DFT results

In4AlP2As3 (space group P1), Hg substituting for In (site 2 of 4), 1 in 12 | r2SCAN | lattice constant a 4.176 Å | lattice constant b 5.951 Å | lattice constant c 11.10 Å | mean distance from the doped site to its 4 nearest neighbours 2.584 Å | change in volume per atom -0.225 %
alpha-NdB3O6 | r2SCAN | magnetic moment 0.3 μB/atom
Nb6CP2 (space group No. 12), neutral V_Nb center (3-fold site), relative to the pure elements, supercell of 27 atoms | r2SCAN-L (remark: doubtful: it includes the strain energy of another functional's geometry) | formation energy 2.9 eV
MgRuGa (110) (space group No. 107), 9.0 Å thick film | HSE06 | density of states within about 0.2 eV of the Fermi level 0.383 states/eV per atom
tetragonal PtS, neutral Pt_i center, (001)-oriented, in-plane biaxial strain of +1.5%, supercell size 32 atoms | PBE0 | calculated widest gap near the Fermi level 1.777 eV | calculated gap between filled and empty levels 1.777 eV [lab value: undoped PtS (tetragonal, B17, P42/mmc): optical gap = 0.8 eV (polycrystal)]
BaBr2F8 (space group No. 82), Cl_F center (site 2 of 4), site fraction 1/32 | PBEsol | lattice constant a 9.923 Å | mean distance from the doped site to its nearest neighbour 2.309 Å | change in volume per atom 2.770 %
Ni2In3 (11-20) (space group No. 164), 8.7 Å thick film | r2SCAN+rVV10 | work function 4.5 eV
Mg7In (space group No. 225), Ga_In center, site fraction 1/8 | HSE06 | substitution energy 0.1 eV
PtBi2Se (11-20) (space group No. 166), 5.9 Å thick film | PBEsol | calculated band gap 0.0 eV
Ti2CoCu (110) (space group No. 225), 8.4 Å thick film | PET-OMat-S (machine-learned potential) | surface energy 1.5 J/m2
Sc3CAs (space group No. 63) | PBEsol | elastic Debye temperature 516.5 K
Y4SnBi2 (space group No. 122), Pb_Sn center, site fraction 1/4 | PET-OMAD-S (machine-learned potential) | substitution energy 0.5 eV
Ru4AuAl5 (space group P4/mmm) | r2SCAN | formation energy -0.7 eV/atom
Na2TcI6 (space group No. 148), S_I center, site fraction 1/24 | vdW-DF | density of states within about 0.4 eV of the Fermi level 0.744 states/eV per atom
SrCaAg (110) (space group No. 107), 10.7 Å thick film | LDA+SOC | work function 2.9 eV
BaCuSF, (100)-cut slab, ≈8-Å-thick layer | N12-SX | calculated band gap 2.7 eV
CuCr2Te4 (space group No. 141), Bi_Cu center, site fraction 1/4 | v2-sregTM | density of states within about 0.4 eV of the Fermi level 0.303 states/eV per atom | spin polarisation near the Fermi level 36.90 % | net spin moment of the cell 22.71 μB | largest spin moment on one atom 3.069 μB
Ni3Au2CuSn6 (space group No. 164), neutral V_Au center, relative to the pure elements, supercell of 36 atoms | r2SCAN | formation energy 1.2 eV
post-perovskite MgGeO3 (space group Cmcm) | AM05 | calculated widest gap near the Fermi level 2.883 eV | calculated gap between filled and empty levels 2.883 eV [lab value: MgGeO3 (Pbca): optical gap = 5.68 eV (polycrystal, 295 K, diffuse reflectance)]
Sc5Al3 (100) (space group No. 139), 4.3 Å thick film | PBEsol | density of states within about 0.2 eV of the Fermi level 1.651 states/eV per atom
Zn4SSe3 (010) (space group No. 8), 9.8 Å thick film | PBEsol | electron affinity 3.8 eV
Cs2KIrH6 (space group No. 225), neutral K_Cs center, relative to the pure elements, supercell of 40 atoms | HSE06 (remark: doubtful: it includes the strain energy of another functional's geometry) | formation energy 0.0 eV
Sr5Zn6 (space group No. 65), neutral V_Zn center (site 3 of 3), supercell size: 33 atoms | PBEsol | density of states within about 0.4 eV of the Fermi level 0.862 states/eV per atom
CsCr5S8 (space group No. 12), neutral He_i center, relative to the pure elements, supercell of 28 atoms | PBEsol (remark: not the ground state) | formation energy 0.7 eV
MgIrGe (space group P4/nmm), (100) surface, 6.1 Å film | HSE06 (remark: doubtful: it includes the strain energy of another functional's geometry) | surface energy 1.4 J/m2
LaAuBi2 (space group No. 129) | SOGGA | density of states within about 0.4 eV of the Fermi level 0.413 states/eV per atom
HfRuCoAl (110) (space group No. 216), 4.3 Å thick film | PBEsol (remark: doubtful) | density of states within about 0.2 eV of the Fermi level 0.996 states/eV per atom
Cu7Ge (space group Fm-3m), Bi substituting for Ge, 1 in 4 | r2SCAN (remark: doubtful) | substitution energy 1.7 eV
CrAg3S4 (space group No. 121), As_S center, site fraction 1/16 | vdW-DF-C09 | density of states within about 0.4 eV of the Fermi level 0.376 states/eV per atom | spin polarisation near the Fermi level 48.57 % | net spin moment of the cell 3.183 μB | largest spin moment on one atom 1.275 μB
Mn3Rh (111) (space group No. 221), 8.2 Å thick film | PBEsol | density of states within about 0.2 eV of the Fermi level 1.354 states/eV per atom
Ag2CuVTe4 (space group P-42m) | HSE06 | onset of strong absorption (10 per μm) 2.035 eV | reflectance at 589 nm 39.36 % | refractive index at 589 nm 4.215 | extinction coefficient at 589 nm 0.780 | refractive index at 193 nm 2.170 | extinction coefficient at 193 nm 1.383
YScIr (001) (space group No. 62), 8.6 Å thick film | vdW-DF3-opt2 | calculated band gap 0.0 eV